- SrHg<sub>2</sub>Ga<sub>2</sub> (P4/nmm), on the lattice of SrAu2Ga2: BEEF-vdW calculated E<sub>g</sub> 0.00 eV
- Ba<sub>5</sub>Cd (C2/m): r2SCAN meta-GGA calculated E<sub>g</sub> 0.00 eV
- La<sub>3</sub>CuGeS<sub>7</sub> (P6<sub>3</sub>): DFT (PBEsol) V/N 22.0 Å³/atom; vs experiment: volume 22.41 Å³/atom (296 K, diffraction)
- SrAgAs (Immm): rSCAN (remark: doubtful: it includes the strain energy of another functional's geometry) relative energy vs. the P-6m2 polymorph 105.7 meV/atom
- Ag2CoAl3 (P3m1): WC magnetic moment per atom 0.16 μB per atom
- Lu<sub>2</sub>Mn<sub>2</sub>O<sub>3</sub>Se<sub>2</sub> (I4/mmm): DFT (PBEsol) (remark: not the ground state) magnetic moment per atom 0.81 μB per atom
- BeZn<sub>2</sub>Se<sub>2</sub>Te (P3m1): MACE-MPA-0 (machine-learned potential) enthalpy of formation -0.63 eV/atom
- LaCo (Cmcm): DFT (PBEsol) V/N 21.0 Å³/atom
- phosphane (Ama2): CHGNet 0.3.0+D3(BJ) (machine-learned potential) V/N 11.2 Å³/atom
- diniobium nitride (I4<sub>1</sub>/amd): r2SCAN+rVV10 V/N 13.2 Å³/atom
- Cd<sub>2</sub>Be<sub>3</sub>S<sub>3</sub>Se<sub>2</sub> (Imm2): GW (G₀W₀@r2SCAN) calculated min. direct gap 3.002 eV
- Ag2InO4 (I41/a): r2SCAN meta-GGA V/N 12.0 Å³/atom
- Ba<sub>3</sub>Cu<sub>4</sub>Sb<sub>4</sub> (C2/m), at 2 GPa: MACE-MPA-0 (machine-learned potential) V/N 26.1 Å³/atom
- ordered Cd<sub>0.75</sub>Zn<sub>0.25</sub>S<sub>0.75</sub>Se<sub>0.25</sub> (Amm2): r2SCAN meta-GGA hole eff. mass (directional harmonic avg.) 0.352 m_0, 50th-percentile optical transition energy 6.017 eV
- MnFeRhGe (F-43m), -1.6% biaxial strain in the (111) plane: HSE06 hybrid DFT (remark: doubtful: the cells may be in different spin or electronic states, so their differences needn't come from the stated change) electronic DOS in a window of about ±0.2 eV centered on the Fermi energy 0.250 states/eV per atom, spin polarization around the Fermi energy 36.23 %, maximum local spin moment 3.775 μ_B
- fluorite-type americium dioxide, +0.75% biaxial strain in the (001) plane: PBEsol+SOC (remark: doubtful) electronic DOS in a window of about ±0.2 eV centered on the Fermi energy 1.072 states/eV per atom